Computed values

- CaC2-type LuC2(100) surface (I4/mmm), t_film = 8.8 Å: DFT-LDA work function φ 3.8 eV
- GeSi5 (Cm), neutral V_Si defect (site 4 of 10), Ge-rich environment, 36 atoms per supercell: MACE-MPA-0 (machine-learned potential) energy of formation 2.2 eV
- PtGe2 (Pnnm): GGA-PBEsol volume 17 A^3/atom; vs observed: volume 17.39 Å³/atom (diffraction)
- RuO2(100) surface (P42/mnm), t_film = 11.2 Å: MACE-MPA-0 (machine-learned potential) specific surface energy 1.3 J/m^2
- TiWN(11-20) surface (P3m1), t_film = 4.5 Å: GGA-PBEsol mean NN distance 1.983 Å, separation of the film's two opposite outermost atomic planes 2.938 Å, minimum distance between any two atoms 1.913 Å
- TaNbN2 (Imm2): GGA-PBEsol volume 11 A^3/atom
- NbMo2 (P-3m1): GGA-PBE density of electronic states g(E) within roughly 0.4 eV on either side of the Fermi level 0.596 states/eV per atom
- TaW3 (R-3m): EAM (force field) (remark: without LO-TO splitting) maximum zone-center phonon frequency (no LO-TO splitting) 226 cm^-1
- ordered Ge0.5Si2.5N4 (Pm), Ga_Si defect (site 3 of 5), on 1 of 10 sublattice sites: PET-OMat-S (machine-learned potential) energy of substitution 2.9 eV
- SiGe3O8 (P3m1): GGA-PBEsol density ρ 2.541 g/cc, mean NN distance 1.685 Å, lattice constant a 5.565 Å, cell length c 9.114 Å, average distance d_avg from Si to the 4 nearest atoms 1.629 Å, average distance d_avg from Ge to the 4 nearest atoms 1.732 Å
- PdNiGaAs(010) surface (Pmn21), t_film = 11.3 Å: r2SCAN meta-GGA work function φ 4.9 eV
- orthorhombic MgGeN2 (Pna21), neutral Ge interstitial, 32-atom cell: GGA-PBEsol largest atomic shift in the host crystal 1.158 Å